DFT results

DD-RSH-CAM run on monoclinic Sr2HfSnO6 [C2/m], at 10 GPa finished: calculated E_gap = 7.76 eV
DFT-PBEsol run on triclinic ordered CdMnS0.5Se1.5 [P1], +2.4% uniaxial strain along [001], other dimensions held finished: hole effective mass (harmonic mean over directions) = 0.652 m0, highest spin moment of any atom = 4.166 μB, strain energy = 3.124 meV/atom, stress along the uniaxial loading direction (positive for tension) = 1.737 GPa
DFT-PBEsol run on tetragonal K2GeCl6 [I4/m] finished: elastic stiffness constant C33 = 18.58 GPa, elastic stiffness constant C44 = 5.44 GPa, ν (Hill average) = 0.331, polycrystalline longitudinal sound velocity = 2.897 km/s, polycrystalline transverse sound velocity = 1.455 km/s, Debye temperature from elastic constants = 165.1 K
PET-OMAD-S (machine-learned potential) run on monoclinic Y3Pd2Cd4 [C2/m] finished: bulk modulus B_0 = 72 GPa
rVV10 run on C5H10N2O5 [C2/c], at 1 GPa finished: CBM effective mass = 6.98 m0
DFT-PBEsol run on monoclinic Zr5Se3S [Cm] finished: heat of formation = -1.27 eV/atom
DFT-PBEsol run on trigonal Ba3CaSi2O9 [P-3m1] finished: heat of formation = -2.68 eV/atom
PET-OMAD-S+D3(BJ) (machine-learned potential) run on tetragonal CsCdCl2Br [P4/mmm] finished: bulk modulus B_0 = 36 GPa
rev-vdW-DF2 run on monoclinic WSn2S6 [C2/m], -2% uniaxial strain along [010] finished: near-Fermi-level density of states (DOS, window half-width ≈ 0.2 eV) = 0.551 states/eV per atom, strain energy = 3.151 meV/atom, stress along the uniaxial loading direction (positive for tension) = -2.092 GPa
TPSS run on tetragonal HfNi2Si2 [I4/mmm], +1% uniaxial strain along [110], other dimensions held finished: near-Fermi-level density of states (DOS, window half-width ≈ 0.2 eV) = 0.512 states/eV per atom
PET-MAD-S 1.6 (machine-learned potential) run on hexagonal Zr5Ge3 [P6_3/mcm], +2% biaxial strain in the (0001) plane, other dimensions held finished: strain energy = 14.48 meV/atom, ⟨σ_∥⟩ (tension positive) = 5.616 GPa
MACE-MPA-0+D3(BJ) (machine-learned potential) run on Hg2Be4S3Se3 [P3m1] finished: lowest zone-centre optic mode frequency (negative when imaginary) = 26.59 cm⁻¹
DD-r²SCANH run on tetragonal Rb2TeO2F4 [I4/m], -2.25% uniaxial strain along [100] finished: calculated E_gap = 8.72 eV
GAM run on orthorhombic FeCuSi [Cmcm] finished: magnetic moment per atom = 0.00 μB per atom
DFT-HSE06 run on AgCd2GaS4 [Pm] finished: calculated E_gap = 0.44 eV [lab value: AgCd2GaS4 (Pmn21): band gap 2.28 eV (single crystal, 297 K, optical absorption edge)]
DFT-r2SCAN run on orthorhombic MnFeGe [Pmmn], at 8 GPa finished: length of lattice vector a = 3.052 Å, b-axis length = 3.828 Å, c-axis lattice parameter = 6.499 Å, density = 8.024 g/cm3, mean nearest-neighbour (NN) spacing = 2.412 Å, shortest center-to-vertex distance in the Mn coordination polyhedron = 2.423 Å
DFT-PBEsol run on tetragonal Ru4Pd4Ni [I4/mmm], +2% uniaxial strain along [001] finished: V/N = 13.7 Å^3/atom
AM05 run on Cs2Ca2PAs [P4mm] finished: heat of formation = -0.80 eV/atom
vdW-DF3-opt1 run on Cs2TiClBr5 [I4mm] (remark: doubtful) finished: hole effective mass (harmonic mean over directions) = 1.295 m0
DFT-r2SCAN run on TiSi2O6 [C222], at 5 GPa finished: length of lattice vector a = 5.068 Å, b-axis length = 9.223 Å, c-axis lattice parameter = 5.762 Å, density = 2.466 g/cm3, mean nearest-neighbour (NN) spacing = 1.621 Å, average of the 4 shortest interatomic distances from the Ti site = 1.788 Å
DFT-r2SCAN run on Sr4PbS5 [I4/m] finished: V/N = 27.5 Å^3/atom
DFT (LDA) run on cubic Co3Si [Fm-3m], on the lattice of Ru3Si finished: magnetic moment per atom = 1.07 μB per atom
DFT-PBEsol run on trigonal Hf3TaSn2 [P-3m1], on the lattice of Ti3TaSn2 finished: near-Fermi-level density of states (DOS, window half-width ≈ 0.2 eV) = 0.483 states/eV per atom, shear modulus (VRH average) = 71.49 GPa, modulus of elasticity (Hill average) = 194.2 GPa, elastic stiffness constant C11 = 354.8 GPa, elastic stiffness constant C12 = 195.1 GPa, elastic stiffness constant C13 = 139.8 GPa
PET-MAD-S 1.6 (machine-learned potential) run on tetragonal Cd3SeTe2 [I-4m2] (remark: without LO-TO splitting) finished: ω_max(Γ) = 164 cm⁻¹